First-principles data

crystal  symmetry  theory  result  lab value
NaTaSe2  P-6m2  hybrid DFT (HSE06)  calculated min. direct gap 1.67 eV  -
AcMoO3  R-3c, rhombohedral  r²SCAN linear response  magnon bandwidth from linear-response theory 192 meV; linear-response Curie–Weiss temperature Θ_CW -849 K; spin-wave velocity (linear response) 70.0 km/s  -
NbVCl4F2  C2/m, monoclinic  r²SCAN+U  mass density 3.06 g/cm^3  -
ScNp2O6  Immm, orthorhombic  DFT (r2SCAN)  mass density 9.31 g/cm^3; energy relative to competing phases 41 meV per atom; cohesive energy 6.86 eV atom⁻¹  -
Gd2SbO4Cl  I4/mmm, tetragonal  r²SCAN+rVV10  average volume per atom 16.3 Å3/atom  -
RbSrThF7  P21/m, monoclinic  DFT (r2SCAN)  net magnetic moment μ 0.00 μB/atom  -
MgCdTe2  I-42d, tetragonal  hybrid DFT (HSE06)  calculated min. direct gap 2.45 eV  -
H-LaBO3  -  r²SCANh  average volume per atom 12.8 Å3/atom  volume = 12.86 Å³/atom (diffraction)